In2GaP3 (space group I-4m2)
functional: PET-OMAD-S (machine-learned potential)
remark: without LO-TO splitting
highest zone-center phonon frequency: 336 cm-1

Cl₆Cs₂Ge (space group Fm3̄m)
functional: PET-MAD-S 1.6 (machine-learned potential)
remark: without LO-TO splitting
highest zone-center phonon frequency: 296 cm-1

AlB2-type YB2 (space group P6/mmm)
functional: LDA
remark: without LO-TO splitting
highest zone-center phonon frequency: 637 cm-1

AuZn (space group Fd3̄m), with the lattice vectors of LiZn
functional: r²SCAN
remark: without LO-TO splitting
highest zone-center phonon frequency: 189 cm-1

LiNa₂O₄Sb (space group P6̄m2), -0.5% (0001) biaxial strain
functional: MACE-MPA-0 (machine-learned potential)
remark: without LO-TO splitting
highest zone-center phonon frequency: 793 cm-1

AsCdScTa (space group Pmmn)
functional: PET-OMAD-S (machine-learned potential)
remark: without LO-TO splitting
highest zone-center phonon frequency: 282 cm-1

rock-salt NbC (space group Fm-3m)
functional: LDA
remark: without LO-TO splitting
highest zone-center phonon frequency: 552 cm-1
measured: zone-centre TO phonon 567 cm⁻¹ (zone-centre optical mode, TO and LO not distinguished)

Br₆PbZr (space group P312)
functional: SevenNet-l3i5+D3(BJ) (machine-learned potential)
remark: without LO-TO splitting
highest zone-center phonon frequency: 213 cm-1

zinc-blende AsGa
functional: PBEsol
remark: without LO-TO splitting
highest zone-center phonon frequency: 267 cm-1
measured: highest zone-centre phonon 268.2 cm⁻¹ (far-infrared ellipsometry)

ordered Cd₀.₅Zn₀.₅Te (space group P4̄m2), -2.4% (110) biaxial strain
functional: r²SCAN
remark: without LO-TO splitting
highest zone-center phonon frequency: 172 cm-1

AlAs₆Ga₄In (space group Cm)
functional: GFN1-xTB (tight binding)
remark: without LO-TO splitting
highest zone-center phonon frequency: 314 cm-1

TaVCN (space group P3m1)
functional: PET-OMat-S (machine-learned potential)
remark: without LO-TO splitting
highest zone-center phonon frequency: 704 cm-1

BaCaHf₂O₆ (space group Pm)
functional: MACE-MPA-0 (machine-learned potential)
remark: doubtful; without LO-TO splitting
highest zone-center phonon frequency: 767 cm-1

HfZn3 (space group Pm-3m)
functional: LDA
remark: without LO-TO splitting
highest zone-center phonon frequency: 212 cm-1

CHf (space group Fm3̄m), with the lattice vectors of TaC
functional: optB88-vdW
remark: without LO-TO splitting
highest zone-center phonon frequency: 512 cm-1

Al₃Cu₂ (space group P3̄m1)
functional: PBE
remark: without LO-TO splitting
highest zone-center phonon frequency: 341 cm-1